Formula	Symmetry	Case	Theory	Remark	Result	expt.
In2GaTeSe2	-	freestanding sheet	r²SCAN	-	calculated widest gap near the Fermi level 1.767 eV; calculated gap between filled and empty levels 1.767 eV	-
chalcopyrite ZnGeP2	I-42d	W substituting for Ge, 1 in 10	HSE	doubtful	calculated widest gap near the Fermi level 0.831 eV	undoped ZnGeP2 (chalcopyrite, I-42d): band gap 2.2 eV (0 K, direct)
monoclinic KPO2H2	C2/c, No. 15	-	HSE	-	calculated widest gap near the Fermi level 6.670 eV; calculated gap between filled and empty levels 6.670 eV	-
tetragonal AgAuGa2Se4 (silver gold gallium selenide)	I-4, No. 82	-	HSE	-	calculated widest gap near the Fermi level 0.782 eV; calculated gap between filled and empty levels 0.782 eV	-
monoclinic Si5C7	Pm, No. 6	-	HSE	-	calculated widest gap near the Fermi level 1.440 eV; calculated gap between filled and empty levels 1.440 eV	-
Pb3O4	Pbam	-	DD-r²SCANH	-	calculated widest gap near the Fermi level 2.322 eV; calculated gap between filled and empty levels 2.322 eV	Pb3O4 (red lead, P42/mbc): band gap 2.14 eV
rhombohedral Mn3WO6 (manganese tungsten oxide)	R3, No. 146	-	DD-RSH-CAM	-	calculated widest gap near the Fermi level 4.128 eV; calculated gap between filled and empty levels 4.128 eV; largest spin moment on one atom 4.488 μB	ordered moment 4.2 μB (Ni3TeO6-type, for Mn, 5 K, neutron powder diffraction)
monoclinic ordered Y3Sc0.5Al0.5N4	P2/m, No. 10	-	HISS+SOC	-	calculated widest gap near the Fermi level 1.672 eV; calculated gap between filled and empty levels 1.672 eV	-
InGa2Al2N5	Imm2	-	HSE	-	calculated widest gap near the Fermi level 3.028 eV; calculated gap between filled and empty levels 3.028 eV	-
GaBP2	Pmc21	neutral B-on-Ga antisite, 32-atom cell	DSH	-	calculated widest gap near the Fermi level 1.074 eV; calculated gap between filled and empty levels 1.074 eV	-
orthorhombic La2ZrTiO7 (lanthanum zirconium titanium oxide)	Imma, No. 74	-	r²SCANh	-	calculated widest gap near the Fermi level 4.384 eV; calculated gap between filled and empty levels 4.384 eV	-
wurtz-kesterite Li2CoSnS4	-	Na-on-Li substitution (site 2 of 2), site fraction 1/8	HSE12s	-	calculated widest gap near the Fermi level 3.429 eV; calculated gap between filled and empty levels 3.429 eV; net spin moment of the cell 12 μB; largest spin moment on one atom 2.707 μB	undoped Li2CoSnS4 (monoclinic, Pc): band gap 2.42 eV
tetragonal RbSrSb (rubidium strontium antimonide)	P4/nmm, No. 129	Bi-on-Sb substitution, site fraction 1/8	DD-r²SCANH	-	calculated widest gap near the Fermi level 2.181 eV; calculated gap between filled and empty levels 2.181 eV	-
hexagonal perovskite Ba5Nb4O15	-	-	revM11	-	calculated widest gap near the Fermi level 9.822 eV; calculated gap between filled and empty levels 9.822 eV	band gap 3.8 eV
rhombohedral ordered ZnGa1.5Al0.5O4	R-3m, No. 166	neutral O monovacancy (next to 1 Al, 2 Ga and 1 Zn), 28-atom simulation cell	r²SCAN	-	calculated widest gap near the Fermi level 2.074 eV; calculated gap between filled and empty levels 2.074 eV	-
monoclinic Na3InP2O8	C2/m, No. 12	neutral O monovacancy (site 1 of 3), 42-atom simulation cell	r²SCAN+D3(BJ)	-	calculated widest gap near the Fermi level 3.631 eV; calculated gap between filled and empty levels 3.631 eV	-
VNbW2O10	P4mm	neutral O vacancy (next to 1 V), 28-atom cell	r²SCAN	-	calculated widest gap near the Fermi level 2.307 eV; calculated gap between filled and empty levels 0.038 eV	-
Sc3GaAl2N6	Pm	neutral Sc-on-Al antisite (site 2 of 2), 24-atom cell	DD-RSH-CAM+SOC	-	calculated widest gap near the Fermi level 2.265 eV; calculated gap between filled and empty levels 2.265 eV	-
rhombohedral ScBi2InO6 (scandium bismuth indium oxide)	R3, No. 146	Cd-on-Sc substitution, 25% Cd-doped	HSE	-	calculated widest gap near the Fermi level 2.694 eV; calculated gap between filled and empty levels 1.182 eV; net spin moment of the cell 1 μB; largest spin moment on one atom 0.189 μB	-
rhombohedral CsYIn2Br6 (cesium yttrium indium bromide)	R3, No. 146	-	DD-r²SCANH	-	calculated widest gap near the Fermi level 4.595 eV; calculated gap between filled and empty levels 4.595 eV	-
cubic HfV2O7	Pa-3, No. 205	-	HSE	-	calculated widest gap near the Fermi level 4.241 eV; calculated gap between filled and empty levels 4.241 eV	-
orthorhombic SeO2	P212121, No. 19	-	HSE06+D3	-	calculated widest gap near the Fermi level 4.788 eV; calculated gap between filled and empty levels 4.788 eV	-
hexagonal KCdCO3F	P-6c2, No. 188	neutral Cd monovacancy, 42-atom simulation cell	MVS	-	calculated widest gap near the Fermi level 4.154 eV; calculated gap between filled and empty levels 0.000 eV	undoped KCdCO3F (P-6m2): optical gap 5.46 eV (powder, UV-vis diffuse reflectance)
InAl4PAs4	Imm2	Ga substituting for Al (site 2 of 4), 1 in 20	DSH	-	calculated widest gap near the Fermi level 2.258 eV; calculated gap between filled and empty levels 2.258 eV	-